Simulation summary

Ag3AsS4 [I-42m] by the study of doping limits (r2SCAN, against HSE06's band edges) => EC − EF at the n-type doping limit 0.322 eV, p-type doping limit above the VBM 0.29 eV
SrGe₇P₁₀ [P1] by r²SCAN => D_calc 3.82 g/cm³, decomposition energy (negative if stable) 43 meV per atom, energy of cohesion 3.65 eV per atom
La₂Si₃O₉ [P6₃/m] by PBEsol ΔSCF, scaled to measurement => estimated position of the lowest-energy 4f–5d absorption of trivalent cerium 3.35 eV
wurtzite MgSe [P63mc] by HSE => calculated Eg (direct) 3.69 eV, calculated band-gap energy (incl. SOC) 3.58 eV [experimental value: MgSe (zinc blende, F-43m): band gap 4.05 eV (300 K); MgSe (zincblende, F-43m): band gap 4.0 eV]
ZrTi2C2 [R-3m], ion: Cu, by: interstitial, directions: 1 by r2SCAN (on a learned potential's structures, which DFT didn't relax again where its forces were small, with any size correction from that potential's own relaxations) => interstitial Cu migration barrier along the lowest-energy path 2.16 eV
chalcopyrite CuGaS2 [I-42d] by HSE => total magnetic moment per atom 0.00 Bohr magnetons per atom
Mg₈Al₈AsO₈N₇ [P1] by HSE => calculated electronic band gap 3.38 eV
(111) Cu₂NiTeO₆ surface [Ibca] by r2SCAN+U => E_surf 1.14 J/m^2
Hg3SiO2F6 [P-3m1], (01-12) surface by r2SCAN+rVV10 (remark: about 0.5 eV less on a face of like energy; a learned potential puts a cut that couldn't be used 0.11 J/m² lower) => electron affinity χ from a semilocal functional 6.37 eV, E_vac − E_VBM (semilocal DFT) 8.82 eV
orthorhombic CaTiO₃, vanadium replacing Ti by the study of a defect (r2SCAN, against HSE06's band edges) => ΔEf of the defect at midgap under optimal growth conditions for its formation -0.58 eV, defect formation energy at mid-gap on the lowest-energy site under the most favorable growth conditions -0.58 eV
hafnium oxide (Hf₅O₂) [C2/c], (100) slab by r²SCAN => E_surf 2.08 J/m^2
rubidium hafnium fluoride (Rb₂HfF₆) [P3̄m1] by r²SCAN => high-frequency dielectric constant ε∞ (r2SCAN) 2.13
Rb₈Li₈Mg₇CoO₁₆ [Cm] by r²SCAN => B0 59 GPa
CuGe64 [R-3m] by r²SCAN => volume per atom 22.8 Å³ per atom
Ag2HgSiSe4 [Pc] by r2SCAN+rVV10 => D_calc 6.24 g/cm³, decomposition energy (negative if stable) 14 meV per atom, energy of cohesion 3.14 eV per atom
Co-Pd compound Co₃Pd₇ [C2/m] by r²SCAN => elongation of the Wulff shape 1.021, flatness of the equilibrium crystal shape 1, relative area of the most exposed facet family in the Wulff construction 36 %, area-averaged γ of the equilibrium crystal shape (ECS) 1.61 J/m^2, formation energy of a 5-nanometer particle 0.190 eV per atom, equilibrium crystal shape (ECS) sphericity Ψ 0.93